First-principles data

Compound & Symmetry & Case & Theory & Remark & Result & lab value \\
\hline
VWGe2Si2 & Cmmm & - & WC & doubtful: it includes the strain energy of another functional's geometry & formation energy from the elements -0.3 eV atom⁻¹ & - \\
BiCuOSe & P4/nmm & (100)-oriented surface, 3.9 Å thick film & PET-OMAD-S (machine-learned potential) & - & specific surface energy 0.5 J/m² & - \\
PbSn$_{3}$O$_{8}$ (lead tin oxide) & Cmmm & (010)-oriented surface, 10.3 Å thick film & HSE06@PBE & - & ionization potential 8.4 eV & - \\
InP (indium monophosphide) & - & (110)-oriented surface, 12.5 Å thick film & GGA-PBE & - & theoretical energy gap 1.1 eV & bulk InP (cubic (-43m), F-43m): band gap = 1.35 eV \\
2H-SiC & P63mc & (11-20) surface, 12.3 Å film, hydrogen-capped & GGA-PBEsol & - & ionization potential 5.0 eV & - \\
MgO & Pm-3n & neutral Mg interstitial, 24-atom cell, Mg-rich & GGA-PBE & - & defect formation enthalpy ΔH$_{f}$ 2.1 eV & - \\
Pb$_{5}$S$_{3}$SeTe & R3m & (11$\bar{2}$0)-oriented surface, 8.6 Å thick film & r²SCAN & - & CBM depth below vacuum 3.4 eV & - \\
MoSTe & R3m & sheet, 1 layer & HSEsol & - & theoretical minimum direct energy gap 2.093 eV & - \\
In$_{2}$GaSb$_{3}$ (indium gallium antimonide) & Imm2 & (010)-oriented surface, 20.3 Å thick film & r²SCAN & - & specific surface energy 0.5 J/m² & - \\
chalcopyrite zinc germanium diphosphide & I$\bar{4}$2d & - & GGA-PBE & - & theoretical largest energy gap near the Fermi level 1.146 eV; theoretical energy gap between occupied and unoccupied states 1.146 eV & band gap = 2.1 eV (chalcopyrite) \\
CaF2 & - & (010) film, about 7 Å thick, with Br for the outermost F & GGA-PBEsol & - & average nearest-neighbor distance 2.318 Å; out-of-plane distance between the outermost atoms 7.969 Å; separation between a replacement atom and the closest atom in the rest of the thin film 2.821 Å & - \\
Mo$_{2}$S$_{3}$Se & Cm & atomically thin sheet, 1-layer & PBE+D3(BJ) & - & theoretical energy gap 1.7 eV & Mo2S3Se (alloy, P63/mmc): optical gap = 1.79 eV (1 layer, photoluminescence) \\
TiNiGe (titanium nickel germanide) & Pnma & (100)-oriented surface, 12.4 Å thick film & PW91 & - & workfunction 3.0 eV & - \\
SeTeZn$_{2}$ & P3m1 & (11$\bar{2}$0)-oriented surface, 6.2 Å thick film & PET-MAD-S 1.6+D3(BJ) (machine-learned potential) & - & specific surface energy 0.5 J/m² & - \\
BiSbSnTe$_{4}$ & - & neutral tellurium-on-bismuth antisite in a sheet, 28-site supercell & GGA-PBE & - & out-of-plane distance between the outermost atoms 11.32 Å; average outward relaxation of the first-neighbor shell around the defect 0.089 Å; largest atomic shift in the host crystal 0.281 Å & - \\
STeW & C2/m & atomically thin sheet, 2 layers thick & r²SCAN & - & m$_{h}$* (harmonic average over directions) 1.077 m_0 & - \\
TiNb$_{2}$MoSi$_{8}$ (titanium niobium molybdenum silicide) & C222 & neutral vacant silicon site (next to 1 Mo, 2 Nb, 9 Si and 2 Ti), relative to the pure elements, supercell of 24 atoms & r²SCAN & - & defect formation enthalpy ΔH$_{f}$ 1.7 eV & - \\
YPtBi (yttrium platinum bismuth) & F$\bar{4}$3m & neutral vacant yttrium site, 24-site supercell & r²SCAN & - & average outward relaxation of the first-neighbor shell around the defect 0.074 Å; largest atomic shift in the host crystal 0.103 Å & - \\
2H-vanadium(IV) sulfide & - & atomically thin sheet, 4 layers thick & rev-vdW-DF2 & - & theoretical energy gap 0.0 eV & - \\
CGe$_{3}$ & P3m1 & indium substitutional on germanium (next to 4 Ge), 1/27 substitution & SCAN & - & near-Fermi-level density of states (DOS, window half-width ≈ 0.4 eV) 0.208 states/eV per atom & - \\
A-type yttrium sesquioxide & P$\bar{3}$m1 & neutral vacant oxygen site (4-fold site), Y-rich limit, 30-atom supercell & GGA-PBE & doubtful: it includes the strain energy of another functional's geometry & defect formation enthalpy ΔH$_{f}$ 0.5 eV & - \\
WMoSe$_{4}$ (tungsten molybdenum selenide) & Pmma & atomically thin sheet, 2 layers thick & rev-vdW-DF2 & - & CBM depth below vacuum 4.1 eV & - \\
rhombohedral graphite (C) & R-3m & neutral Li interstitial, under -0.75% of biaxial strain in the (0001) plane, 32-atom cell, from the pure elements & MACE-MPA-0 (machine-learned potential) & doubtful: it includes the strain energy of another functional's geometry & defect formation enthalpy ΔH$_{f}$ 0.2 eV & - \\
TiMo$_{4}$ intermetallic & I4/m & (110)-oriented surface, 5.0 Å thick film & GGA-PBE & - & workfunction 3.9 eV & - \\